Calculated properties

According to HSE06, MgSiAsP (I2₁2₁2₁, No. 24) has a theoretical E_gap of 1.91 eV.
At the LC-ωPBE level, AsSeCl (P6₃mc, No. 186) shows a theoretical E_gap of 5.64 eV.
According to PET-OMAD-S (machine-learned potential), CuGeAsTe (R3m, No. 160) has an elastic tensor component C44 of 21.24 GPa, a VRH Poisson's ratio of 0.375, a polycrystalline longitudinal elastic wave velocity vl of 3.789 km/s, a vt (polycrystal) of 1.694 km/s and a Debye temperature from elastic constants of 196.3 K.
At the rVV10 level, TaNb3Se2 (P4mm) (-1.5% biaxial strain in the (001) plane) shows a softest optical mode frequency at q = 0 (negative if unstable) of 48.83 cm-1.
According to r²SCAN+D3(BJ), Sr₃BPO₃ (P6₃/mmc, No. 194) has a static dielectric constant ε0 of 11.5.
At the r²SCAN+D3(BJ) level, Hg₂AsI₂ (P-1, No. 2) (at 4 GPa) shows a lattice parameter along the a axis of 6.686 angstrom, a b lattice parameter of 7.115 angstrom, a c-axis length of 7.287 angstrom, a volumetric mass density of 8.333 g cm⁻³, a ⟨dNN⟩ of 2.588 angstrom and a shortest bond length from I to its first coordination sphere of 2.737 angstrom.
According to r2SCAN, Al₅C₃N (P6₃mc, No. 186) (+0.5% [11-20] uniaxial strain) has an atomic volume of 11.3 Å3/atom. Experimentally, unstrained Al5C3N (P63mc) has a volume of 11.22 Å³/atom (diffraction).
According to r²SCAN+rVV10, InSe (C2/m, No. 12) has a theoretical Eg (direct) of 1.660 eV. As measured, InSe (rhombohedral, R3m) has a smallest direct gap of 1.35 eV.
At the PBEsol level, BaAu₂ (P6/mmm, No. 191) shows a formation enthalpy of -0.69 eV atom⁻¹.
At the DD-r²SCANH level, NbOI2 (C2) shows a theoretical E_gap of 1.98 eV. When NbOI2 (C2) is measured, the optical gap is 1.74 eV (nanostructure, 100 nm, optical absorption).
According to PBEsol, In₂Ga₃AsSb₄ (Imm2, No. 44) has a Debye temperature from elastic constants of 231.7 K.
According to HSE06, PtBiTe (Pmn2₁, No. 31) (remark: without LO-TO splitting) has a highest-frequency Γ mode without LO–TO splitting of 165 cm-1.
According to PET-OMat-S (machine-learned potential), CuBSSe (I2₁2₁2₁, No. 24) has a B0 of 99 GPa.
According to r2SCAN, Sc3CoPt2 (P4/mmm) has an atomic volume of 17.1 Å3/atom.
According to LDA, Na₂TeI₆ (P-31m, No. 162) has a formation enthalpy of -0.98 eV atom⁻¹.
At the PBEsol level, hexagonal MnCoGe (P6₃/mmc, No. 194) (+1.5% [11-20] uniaxial strain) shows an electronic DOS in a window of about ±0.2 eV centered on the Fermi energy of 0.757 states/eV per atom, a spin polarisation of the electronic states near the Fermi level of -6.73 %, a highest spin magnetic moment among all atomic sites of 2.467 Bohr magnetons, an E_strain of 2.116 meV atom⁻¹ and a uniaxial normal stress (compression negative) of 3.789 GPa. As measured, MnCoGe (hexagonal Ni2In-type, P63/mmc) has an ordered moment of 2.4 μB (for Mn, NMR).
At the HSE06 level, Ru₃Al₂Sn (P-3m1, No. 164) (lattice fixed to that of Fe₃Al₂Sn) shows a softest optical mode frequency at q = 0 (negative if unstable) of 143.0 cm-1.
At the MACE-MPA-0 (machine-learned potential) level, Sr₂CaPbTe₄ (P2/m, No. 10) shows a shear modulus (VRH average) of 22.13 GPa, a VRH Young's modulus of 55.02 GPa, a VRH Poisson's ratio of 0.243, a polycrystalline longitudinal elastic wave velocity vl of 3.486 km/s, a vt (polycrystal) of 2.031 km/s and a Debye temperature from elastic constants of 203.0 K.
At the HSE06 level, Ba₂Ag₂SeTeF₂ (P4mm, No. 99) shows a theoretical E_gap of 2.20 eV.
According to PET-OMat-S (machine-learned potential), TaW₂Mo₅ (I4/mmm, No. 139) has a B0 of 256 GPa.
According to r2SCAN, MgHg₄Se₄Te (I-4m2, No. 119) (biaxially strained by +3.6% in the (001) plane) has a softest optical mode frequency at q = 0 (negative if unstable) of 15.00 cm-1.
At the SG4 level, Zr₃TaN (Pm-3m, No. 221) shows a formation enthalpy of -0.71 eV atom⁻¹.
At the MACE-MPA-0 (machine-learned potential) level, Hg₇S₃Te₄ (Imm2, No. 44) shows a softest optical mode frequency at q = 0 (negative if unstable) of 16.68 cm-1.
At the HSE06+D3(BJ) level, SbSeS (Cm, No. 8) shows a formation enthalpy of -0.26 eV atom⁻¹.